Computed values

Task: estimate the DFT-PBEsol result for Sr3As2 (P-3m1).
Answer: electron effective mass m* 0.42 m_0

Q: What does DFT (LDA) give for RbKCaH4 (No. 107) (applied [001]–[100] shear of +3.6%)?
A: The strain-induced change in total energy is 0.786 meV/atom and the σ_shear is 0.387 GPa.

In the lab, unstrained KCoO2 (P4/nmm) shows a = 3.811, c = 7.908 Å (diffraction). In the lab, unstrained KCoO2 (tetragonal, P4/nmm) shows a density of 3.65 g/cm³ (powder, directly measured, not X-ray density).
Q: What does DFT-HSE06 give for KCoO2 (No. 129) ((001) biaxial strain, ε = -2%) (remark: not the ground state)?
A: The a is 3.730 Å, the lattice parameter c is 8.159 Å, the volumetric mass density is 3.805 g/cm3, the ⟨dNN⟩ is 2.031 Å, the shortest O nearest-neighbour distance is 1.724 Å and the distance from O to its farthest first-shell neighbor is 2.017 Å.

Q: What does DFT-PBEsol give for Si3Ge2Sn (No. 119) (P = 1 GPa) (remark: without LO-TO splitting)?
A: The highest phonon wavenumber at q = 0 (without LO–TO splitting) is 457 1/cm.

Task: estimate the PET-MAD-S 1.6+D3(BJ) (machine-learned potential) result for B-divanadium pentoxide (applied [001]–[010] shear of +4.5%).
Answer: strain-induced change in total energy 3.220 meV/atom and σ_shear 2.222 GPa

Task: estimate the PET-MAD-S 1.6+D3(BJ) (machine-learned potential) result for ordered Mg0.5Cd0.5S0.25Se0.75 (No. 156).
Answer: elastic stiffness constant C44 15.08 GPa, VRH Poisson's ratio 0.356, longitudinal acoustic velocity (polycrystalline average) 4.176 km/s, transverse elastic wave velocity in the polycrystal 1.975 km/s and Debye temperature derived from elastic moduli 222.7 K

Task: estimate the PBEsol+DMFT result for NiFe5 (P2/m).
Answer: largest local d moment surviving at long times in the paramagnet 1.878 μB and maximum instantaneous local moment of a d shell 2.422 μB

Q: What does DFT-PBEsol give for CuNiSi4 (No. 166)?
A: The DOS within ~0.2 eV of EF is 0.305 states/eV per atom, the VRH shear modulus G is 23.17 GPa, the Young's modulus (Voigt–Reuss–Hill average) is 65.81 GPa, the elastic stiffness constant C11 is 179.9 GPa, the elastic stiffness constant C12 is 113.3 GPa and the elastic stiffness constant C13 is 123.0 GPa.

Task: estimate the WC result for ordered BeTe0.5Se0.5 (No. 65).
Answer: electron effective mass m* 0.46 m_0

Task: estimate the DFT-PBEsol result for Y3Ga (Pm-3m).
Answer: intrinsic resistivity at 300 K 70.5 uOhm cm

Q: What does DFT-HSE06 give for ScRhPdCd (F-43m) (on the lattice of ScRhNiCd)?
A: The calculated band gap is 0.00 eV.

Q: What does DFT-PBEsol give for SrPt2Cd3 (No. 191)?
A: The elastic stiffness constant C33 is 191.7 GPa, the elastic stiffness constant C44 is 41.98 GPa, the VRH Poisson's ratio is 0.325, the longitudinal acoustic velocity (polycrystalline average) is 3.618 km/s, the transverse elastic wave velocity in the polycrystal is 1.843 km/s and the Debye temperature derived from elastic moduli is 221.5 K.